Br1 Cl2 Li2 Rb1 in Immm, orthorhombic, +1.6% uniaxial strain along [010]
functional: DFT (LDA)
calculated smallest direct gap: 4.849 eV

CsCl-type CsBr in Pm$\bar{3}$m
functional: EV93
calculated smallest direct gap: 5.264 eV
experiment: band gap = 7.3 eV

hexagonal ordered Ga$_{0.5}$Al$_{0.5}$Se in P$\bar{6}$m2, -3% biaxial strain in (0001), no Poisson relaxation
functional: DFT (LDA)
calculated smallest direct gap: 1.902 eV

monoclinic C$_{5}$H$_{8}$S$_{3}$ in C2/c
functional: DD-r²SCANH
calculated smallest direct gap: 4.964 eV

orthorhombic lanthanum oxide (La$_{2}$O$_{3}$) in Pnma, under biaxial strain of -1% in the (100) plane
functional: PBE0
calculated smallest direct gap: 4.783 eV
experiment: La2O3 (C-form, Ia-3): optical gap = 5.6 eV (film, onset of strong absorption, UV absorption edge)

triclinic C$_{6}$H$_{12}$N$_{2}$S$_{4}$ in P$\bar{1}$, at a pressure of 2 GPa
functional: HISS
calculated smallest direct gap: 1.381 eV

monoclinic C$_{6}$H$_{4}$BrNO in P2$_{1}$, at a pressure of 4 GPa
functional: HSE06+D3
calculated smallest direct gap: 2.481 eV

rhombohedral LuAlB$_{2}$O$_{6}$ in R$\bar{3}$, under biaxial strain of +2.4% in the (0001) plane
functional: DD-r²SCANH
calculated smallest direct gap: 9.313 eV
median energy of the optical transitions: 15.38 eV